Computed values

GGA-PBEsol predicts that InAl₅P₃Sb₃ in P3m1 has a volume per atom of 25 Å³/atom.
GGA-PBEsol predicts that Co3Ni2Cu in C2/m has a volume per atom of 11 Å³/atom.
GGA-PBEsol gives Ba₃NiO₄ in R-3c (ε_biax = +1% in the (0001) plane) a volume per atom of 18 Å³/atom.
SevenNet-0 (machine-learned potential) predicts that Zn₃InBiSe₆ in R3 has a volume per atom of 28 Å³/atom.
r²SCAN gives Fe₆CoPtNi₄ in Amm2 a volume per atom of 12 Å³/atom.
HSE predicts that Sn₂Pb₂SeTe₃ in Cmmm has a volume per atom of 32 Å³/atom.
In the lab, C26H18Se2 (P-1) at ambient pressure shows a volume of 11.06 Å³/atom (292 K, diffraction). DFT-LDA predicts that C₂₆H₁₈Se₂ in P-1 (under an applied pressure of 1 GPa) has a volume per atom of 9 Å³/atom.
GGA-PBEsol predicts that Mg₂Sn₂PAs₃ in Pm has a volume per atom of 27 Å³/atom.
In experiments on unstrained Ti2N (P42/mnm), the volume is 12.37 Å³/atom (diffraction). r²SCAN predicts that epsilon-Ti2N in P42/mnm (+1.2% biaxial strain in the (100) plane) has a volume per atom of 12 Å³/atom.
r2SCAN+rVV10 gives ordered GeSe₀.₂₅Te₀.₇₅ in Pmc2₁ (ε_biax = +3% in the (001) plane) a volume per atom of 28 Å³/atom.
As measured, unstrained CaCd2P2 (P-3m1) has a volume of 22.28 Å³/atom (diffraction). DFT-LDA gives CaCd₂P₂ in P-3m1 (ε_biax = +2% in the (0001) plane) a volume per atom of 21 Å³/atom.
PET-OMat-S (machine-learned potential) predicts that TiCoCuIr in F-43m has a volume per atom of 13 Å³/atom.
Experimentally, unstrained TaB2 (P6/mmm) has a volume of 8.81 Å³/atom (diffraction). GGA-PBEsol gives hexagonal TaB₂ (+1.2% strain applied along the [11-20] axis) a volume per atom of 9 Å³/atom.
r²SCAN predicts that B20 CoSi in P213 (-3% biaxial strain in the (110) plane) has a volume per atom of 10 Å³/atom.
Experimentally, C6H4S4 (P-1) at ambient pressure has a volume of 14.46 Å³/atom (100 K, diffraction). HSE06+D3 predicts that beta-tetrathiafulvalene (C₆H₄S₄) (under an applied pressure of 1.5 GPa) has a volume per atom of 13 Å³/atom.
r²SCAN predicts that CaVCrB₆ in Imm2 (ε_biax = -0.8% in the (001) plane) has a volume per atom of 9 Å³/atom.
MACE-MPA-0 (machine-learned potential) predicts that CoGaAl in P4₂/mmc has a volume per atom of 15 Å³/atom.
GGA-PBEsol predicts that Pd₆BBi₂ in Fm-3m has a volume per atom of 16 Å³/atom.
PET-OMat-S (machine-learned potential) gives CoNi₂Ge in P4/mmm a volume per atom of 11 Å³/atom.
MACE-MPA-0 (machine-learned potential) predicts that RhPt3Cu2Al3 in Pmm2 has a volume per atom of 17 Å³/atom.
MS0 gives W₂GaC in P6₃/mmc a volume per atom of 13 Å³/atom.
GGA-PBEsol gives ordered ScSe₀.₂S₀.₈ in Immm a volume per atom of 18 Å³/atom.
HSE predicts that RbNaAg2Te2 in P-3m1 has a volume per atom of 30 Å³/atom.
r²SCAN gives LaPtSbO6 in P312 (-1.6% biaxial strain in the (10-10) plane) a volume per atom of 14 Å³/atom.